compound	space group	system	method	remark	result	measured
Co4InBi	P-6m2	-	SevenNet-0 (machine-learned potential)	-	elastic tensor component C11 101.0 GPa; elastic tensor component C12 204.6 GPa; elastic tensor component C13 78.81 GPa; elastic tensor component C33 247.5 GPa; elastic tensor component C44 9.81 GPa	-
KNaSe	P4/nmm	on the lattice of NaAgSe	LDA	-	elastic tensor component C11 85.46 GPa; elastic tensor component C12 67.44 GPa; elastic tensor component C13 69.08 GPa; elastic tensor component C33 86.65 GPa; elastic tensor component C44 -0.89 GPa	-
PbCdSe2	P3m1	-	MACE-MPA-0 (machine-learned potential)	-	elastic tensor component C11 37.91 GPa; elastic tensor component C12 23.35 GPa; elastic tensor component C13 24.44 GPa; elastic tensor component C33 50.53 GPa; elastic tensor component C44 -6.44 GPa	-
ScHgGe	F-43m	-	PET-MAD-S 1.6 (machine-learned potential)	doubtful: the cell is unstable against strain in DFT	elastic tensor component C11 66.69 GPa; elastic tensor component C12 91.96 GPa; elastic tensor component C44 16.27 GPa	-
MnFeBi	P-62m	-	PET-OMat-S (machine-learned potential)	-	elastic tensor component C11 -26.60 GPa; elastic tensor component C12 186.1 GPa; elastic tensor component C13 71.75 GPa; elastic tensor component C33 96.11 GPa; elastic tensor component C44 -3.75 GPa	-
nickel monosilicide	Pm-3m	on the lattice of NiAl	SevenNet-l3i5 (machine-learned potential)	-	elastic tensor component C11 106.4 GPa; elastic tensor component C12 137.4 GPa; elastic tensor component C44 24.56 GPa	-
rubidium iodide	P6_3/mmc	at 1 GPa, started as wurtzite	MACE-MPA-0+D3(BJ) (machine-learned potential)	-	elastic tensor component C11 14.66 GPa; elastic tensor component C12 19.88 GPa; elastic tensor component C13 1.62 GPa; elastic tensor component C33 42.36 GPa; elastic tensor component C44 1.46 GPa; enthalpy difference with respect to the P63/mmc structure 129.3 meV per atom	-
ordered Ba0.5Sr0.5MnO3	P-6m2	-	CHGNet 0.3.0 (machine-learned potential)	-	elastic tensor component C11 111.0 GPa; elastic tensor component C12 54.59 GPa; elastic tensor component C13 28.97 GPa; elastic tensor component C33 140.8 GPa; elastic tensor component C44 -7.11 GPa	-
rock-salt zirconium mononitride	Fm-3m	-	PBE	doubtful	elastic tensor component C11 529.0 GPa; Poisson's ratio (Hill) 0.254; longitudinal wave speed c_L in a polycrystal 7.878 km/s	C11 = 471 GPa (295 K, neutron scattering), Poisson's ratio = 0.25
fcc tungsten	-	-	r²SCAN	doubtful: the cell is unstable against strain in DFT	elastic tensor component C11 19.33 GPa; elastic tensor component C12 437.2 GPa; elastic tensor component C44 -199.9 GPa	-
InGaBN3	P3m1	-	PET-OMAD-S (machine-learned potential)	-	elastic tensor component C11 98.94 GPa; elastic tensor component C12 271.3 GPa; elastic tensor component C13 124.7 GPa; elastic tensor component C33 446.8 GPa; elastic tensor component C44 50.30 GPa	-
CSiO4	F-43m	-	AM05	-	elastic tensor component C11 220.0 GPa; elastic tensor component C12 147.3 GPa	-
ScInGe	F-43m	-	PBE	doubtful: the cell is unstable against strain in DFT	elastic tensor component C11 16.73 GPa; elastic tensor component C12 60.15 GPa; elastic tensor component C44 -27.72 GPa	-
GaAl2BN4	P3m1	-	SevenNet-0 (machine-learned potential)	-	elastic tensor component C11 234.2 GPa; elastic tensor component C12 259.3 GPa; elastic tensor component C13 124.6 GPa; elastic tensor component C33 456.6 GPa; elastic tensor component C44 77.29 GPa	-
Cd2PbSSe2	I-4m2	-	r²SCAN	doubtful: the cell is unstable against strain in DFT	elastic tensor component C11 62.83 GPa; elastic tensor component C12 31.05 GPa; elastic tensor component C13 43.95 GPa; elastic tensor component C33 59.98 GPa; elastic tensor component C44 -89.83 GPa	-
layered rock-salt sodium indate	-	on the lattice of CuInO2	PBE	-	elastic tensor component C11 190.4 GPa; elastic tensor component C12 79.68 GPa; elastic tensor component C13 119.7 GPa; elastic tensor component C33 342.2 GPa; elastic tensor component C44 -57.24 GPa	-
rock-salt HfN	Fm-3m	-	PBE	-	elastic tensor component C11 469.6 GPa; elastic tensor component C12 234.6 GPa; elastic tensor component C13 111.3 GPa; elastic tensor component C33 599.8 GPa; elastic tensor component C44 108.9 GPa	C11 = 679 GPa (295 K, neutron scattering), C12 = 119 GPa (295 K, neutron scattering), C44 = 150 GPa (295 K, neutron scattering)
PtCoNi6	R-3m	-	SevenNet-l3i5 (machine-learned potential)	-	elastic tensor component C11 325.0 GPa; elastic tensor component C12 147.1 GPa; elastic tensor component C13 114.8 GPa; elastic tensor component C33 356.6 GPa; elastic tensor component C44 23.69 GPa	-
rubidium cadmium chloride	P6_3mc	-	PET-OMAD-S+D3(BJ) (machine-learned potential)	-	elastic tensor component C11 39.68 GPa; elastic tensor component C12 14.70 GPa; elastic tensor component C13 10.60 GPa; elastic tensor component C33 39.65 GPa; elastic tensor component C44 -6.77 GPa	-
InBi3Te3	R3m	-	GFN1-xTB (tight binding)	-	elastic tensor component C11 72.21 GPa; elastic tensor component C12 42.90 GPa; elastic tensor component C13 54.90 GPa; elastic tensor component C33 84.18 GPa; elastic tensor component C44 -4.95 GPa	-
austenite (iron)	-	-	PBE	not the ground state; doubtful	elastic tensor component C11 337.8 GPa; elastic tensor component C12 148.7 GPa; Poisson's ratio (Hill) 0.228; longitudinal wave speed c_L in a polycrystal 6.738 km/s	C11 = 154 GPa (γ (fcc), single crystal, 1428 K, adiabatic, approximate), C12 = 122 GPa (fcc, 1428 K); Fe (Im-3m): Poisson's ratio = 0.29 (Armco iron), longitudinal speed of sound = 6 km/s
CdGeCO	P3m1	-	MACE-MPA-0 (machine-learned potential)	-	elastic tensor component C11 73.79 GPa; elastic tensor component C12 117.3 GPa; elastic tensor component C13 84.09 GPa; elastic tensor component C33 199.7 GPa; elastic tensor component C44 24.11 GPa	-
AuSbAsI	R3m	-	PET-MAD-S 1.6 (machine-learned potential)	-	elastic tensor component C11 41.60 GPa; elastic tensor component C12 19.50 GPa; elastic tensor component C13 12.13 GPa; elastic tensor component C33 35.46 GPa; elastic tensor component C44 -2.64 GPa	-
In2GaAsN4	I-4	-	SevenNet-l3i5 (machine-learned potential)	-	elastic tensor component C11 155.8 GPa; elastic tensor component C12 114.4 GPa; elastic tensor component C13 107.2 GPa; elastic tensor component C33 165.4 GPa; elastic tensor component C44 -193.7 GPa	-
Ba2LaSbO6	R-3	-	vdW-DF-C09	-	elastic tensor component C11 171.2 GPa; elastic tensor component C12 135.9 GPa; elastic tensor component C13 87.83 GPa; elastic tensor component C33 176.8 GPa; elastic tensor component C44 22.48 GPa	-
beta-titanium	-	-	optB86b-vdW	doubtful: the cell is unstable against strain in DFT	elastic tensor component C11 100.1 GPa; elastic tensor component C12 118.0 GPa; elastic tensor component C44 38.82 GPa	-
WCoSi2	P4/mmm	-	MACE-MPA-0 (machine-learned potential)	-	elastic tensor component C11 183.7 GPa; elastic tensor component C12 209.8 GPa; elastic tensor component C13 214.1 GPa; elastic tensor component C33 435.6 GPa; elastic tensor component C44 69.24 GPa	-
TiCrCN	R3m	-	SevenNet-l3i5 (machine-learned potential)	not the ground state	elastic tensor component C11 174.2 GPa; elastic tensor component C12 486.2 GPa; elastic tensor component C13 180.3 GPa; elastic tensor component C33 376.7 GPa; elastic tensor component C44 -536.1 GPa	-
In2AlN2Sb	P3m1	-	PBEsol	doubtful: the cell is unstable against strain in DFT	elastic tensor component C11 155.7 GPa; elastic tensor component C12 71.23 GPa; elastic tensor component C13 27.28 GPa; elastic tensor component C33 79.22 GPa; elastic tensor component C44 -39.63 GPa	-
Pb3Si7	I-4m2	-	PET-OMat-S (machine-learned potential)	-	elastic tensor component C11 85.47 GPa; elastic tensor component C12 30.69 GPa; elastic tensor component C13 46.18 GPa; elastic tensor component C33 86.46 GPa; elastic tensor component C44 -23.86 GPa	-
Pb3ZnTe4	R-3m	-	MACE-MPA-0 (machine-learned potential)	-	elastic tensor component C11 35.94 GPa; elastic tensor component C12 52.48 GPa; elastic tensor component C13 32.29 GPa; elastic tensor component C33 65.03 GPa; elastic tensor component C44 11.15 GPa	-
lanthanum scandate	P3m1	-	MACE-MPA-0 (machine-learned potential)	doubtful: the cell is unstable against strain in DFT	elastic tensor component C11 152.1 GPa; elastic tensor component C12 132.8 GPa; elastic tensor component C13 62.09 GPa; elastic tensor component C33 117.6 GPa; elastic tensor component C44 45.22 GPa	-